[EAM (force field)] NiAl [R-3m] (remark: doubtful: it relaxed to a cell whose proportions differ from the given one's by over 8%): cell volume per atom = 13.7 Å^3/atom; vs lab value: NiAl (Pm-3m): volume 11.96 Å³/atom (diffraction)
[optB88-vdW] L12 ScPd3 [Pm-3m]: cell volume per atom = 16.0 Å^3/atom; vs lab value: volume 15.50 Å³/atom (diffraction)
[PBE] Sm2Cr3Sn4 [Cmce]: cell volume per atom = 22.7 Å^3/atom
[PBE+D3(BJ)] HfZrSe3Te [P21/m]: cell volume per atom = 25.5 Å^3/atom
[PBEsol] SbSe2F [P42/mmc]: cell volume per atom = 32.1 Å^3/atom
[PET-MAD-S 1.6 (machine-learned potential)] InAlO3 [R32], -1% biaxial strain in the (10-10) plane: cell volume per atom = 10.4 Å^3/atom
[r²SCAN] ordered Mg0.375Zn0.625O [Pm], -1% [001] uniaxial strain: cell volume per atom = 11.8 Å^3/atom
[PET-MAD-S 1.6 (machine-learned potential)] HfPt3Si4 [Pm]: cell volume per atom = 16.0 Å^3/atom
[r²SCAN] ordered Ga0.875Al0.125P [P3m1]: cell volume per atom = 20.6 Å^3/atom
[PBE] WNiCuAl [P4mm]: cell volume per atom = 13.1 Å^3/atom
[CHGNet 0.3.0 (machine-learned potential)] NiCuSe2S2 [P2/m], +1% [001] uniaxial strain: cell volume per atom = 17.4 Å^3/atom
[PBE] ordered Ta0.4Nb0.6N [P-6m2], ε_biax = -1.5% in the (0001) plane: cell volume per atom = 10.7 Å^3/atom
[PBEsol] ordered Hf0.5Ti0.5N [P4/mmm], ε_biax = +0.5% in the (100) plane: cell volume per atom = 10.5 Å^3/atom
[MACE-MPA-0 (machine-learned potential)] KLaZr2O6 [Pmm2]: cell volume per atom = 14.8 Å^3/atom
[PET-OMat-S (machine-learned potential)] ZnZrBr6 [R-3]: cell volume per atom = 29.7 Å^3/atom
[r²SCAN] Sr2AlBiO6 [Fm-3m], P = 3 GPa: cell volume per atom = 12.3 Å^3/atom
[r²SCAN] HfWTi2O8 [Pm], -4.5% uniaxial strain along [100]: cell volume per atom = 11.1 Å^3/atom
[PET-MAD-S 1.6+D3(BJ) (machine-learned potential)] BiAsO4 [I41/a], +2% biaxial strain in the (001) plane: cell volume per atom = 12.8 Å^3/atom; vs lab value: unstrained BiAsO4 (I41/a): volume 12.58 Å³/atom (diffraction)
[PBEsol] HfVO4 [Pc], ε_biax = -2% in the (001) plane: cell volume per atom = 10.1 Å^3/atom
[PBE+D3] Se [P3121]: cell volume per atom = 25.9 Å^3/atom; vs lab value: volume 26.10 Å³/atom (diffraction)
[MACE-MPA-0 (machine-learned potential)] C15 ZrZn2 [Fd-3m]: cell volume per atom = 16.7 Å^3/atom; vs lab value: volume 16.86 Å³/atom (diffraction)
[PBEsol] Co4NiSi10 [I4/mmm]: cell volume per atom = 12.6 Å^3/atom
[PW91] CaIn [Pm-3m], +2% [111] uniaxial strain: cell volume per atom = 29.6 Å^3/atom
[WC] half-Heusler TaFeSb: cell volume per atom = 17.1 Å^3/atom